DFT results

pyrargyrite (silver thioantimonite), at a pressure of 0.5 GPa by HSE06 hybrid DFT -> calculated bandgap 1.65 eV; vs experiment: Ag3SbS3 (pyrargyrite, R3c) at ambient pressure: band gap 1.84 eV (powder, diffuse reflectance spectroscopy)
C (Fd-3m), -3% uniaxial strain along [001] by LCBOP (force field) -> E(ε) − E(0) 16.81 meV per atom, applied uniaxial stress (σ > 0 for tension) -31.31 GPa
InGa<sub>2</sub>PSb<sub>2</sub> (P3m1) by DFT (PBEsol) -> N(E) within ~0.2 eV of E<sub>F</sub> 0.088 states/eV per atom
Cd3SeTe2 (P-3m1), at 1 GPa by DFT (PBE) -> lattice parameter a 4.193 Å, lattice parameter c 10.45 Å, density 7.009 g cm⁻³, mean NN distance 2.957 Å, average nearest-neighbor distance at the 6-coordinate Cd site 2.983 Å
Cu2Mn2AsSb (P21/m) by SevenNet-0 (machine-learned potential) (remark: without LO-TO splitting) -> top zone-centre optical mode 220 cm⁻¹
Ru<sub>3</sub>Co<sub>3</sub>Al<sub>2</sub> (P-6m2) by vdW-DF2 (remark: doubtful) -> atomic volume 13.9 Å3/atom
B2 AuMg (Pm-3m) by r2SCAN meta-GGA -> atomic volume 17.5 Å3/atom; vs experiment: volume 17.48 Å³/atom (diffraction)
RbW<sub>2</sub>O<sub>6</sub> (Fm-3m), +3% isotropic strain within the (001) plane by SevenNet-l3i5 (machine-learned potential) -> atomic volume 14.4 Å3/atom
HfTiW2Mo2 (Imm2), +2% biaxial strain in the (001) plane, other dimensions held by WC -> N(E) within ~0.2 eV of E<sub>F</sub> 0.509 states/eV per atom, E(ε) − E(0) 20.14 meV per atom, average in-plane stress (tensile positive) 8.901 GPa
Y<sub>10</sub>Ge<sub>3</sub>Si<sub>3</sub> (P-62m) by DFT (PBE) -> N(E) within ~0.4 eV of E<sub>F</sub> 0.644 states/eV per atom
Al4P2BiSb (Pmm2) by DFT (PBEsol) -> atomic volume 25.0 Å3/atom
Li4Cl3Br (Cmmm), -2% uniaxial strain along [100] by DFT (PBE) -> E(ε) − E(0) 1.463 meV per atom, applied uniaxial stress (σ > 0 for tension) -1.092 GPa
zirconium disulfide, 2D slab, uniaxial strain ε<sub>xx</sub> = +1.5%, x ∥ shortest lattice vector by PBE0@PBE -> IP 7.35 eV
palladium silicide (P6<sub>3</sub>/mmc) by DFT (PBE) -> N(E) within ~0.2 eV of E<sub>F</sub> 0.465 states/eV per atom
NbWMo<sub>2</sub>S<sub>8</sub> (Pmm2) by r²SCAN+D3(BJ) -> lattice parameter a 3.210 Å, b 12.20 Å, lattice parameter c 5.569 Å, density 5.519 g cm⁻³, mean NN distance 2.409 Å, shortest S–neighbor distance in the first coordination shell 2.399 Å
gallium selenide, 2D slab, uniaxially strained in-plane by +3%, normal to a shortest lattice vector, remaining dimensions unchanged by HSE06@PBE -> electron affinity χ 4.01 eV
Zn<sub>5</sub>S<sub>3</sub>SeTe (R3m) by MACE-MPA-0 (machine-learned potential) -> atomic volume 22.7 Å3/atom
tantalum disulfide, 2D slab by DFT (PBEsol) -> lattice parameter a 3.330 Å, mean NN distance 2.461 Å, vertical distance between the top and bottom atoms 3.071 Å
GaCCl (P-3m1) by PET-OMAD-S (machine-learned potential) (remark: doubtful: it includes the strain energy of another functional's geometry) -> formation energy per atom -0.09 eV atom⁻¹
TaNb<sub>2</sub>TiCo<sub>8</sub> (P3m1), +1.5% [0001] uniaxial strain by DFT (PBE) -> magnetic moment per atom 0.32 μB/atom
TlInP<sub>2</sub> (R3m) by MACE-MPA-0+D3(BJ) (machine-learned potential) (remark: without LO-TO splitting) -> top zone-centre optical mode 321 cm⁻¹
GeSiC2 (P-6m2) by DFT-LDA -> formation energy per atom 0.68 eV atom⁻¹
WMoS2Se2 (Pm) by DFT-LDA (remark: doubtful: it includes the strain energy of another functional's geometry) -> formation energy per atom -0.87 eV atom⁻¹
SiSn (Fm-3m) by DFT (PBE) (remark: doubtful: it includes the strain energy of another functional's geometry) -> total energy with respect to the P-3m1 structure 99.89 meV per atom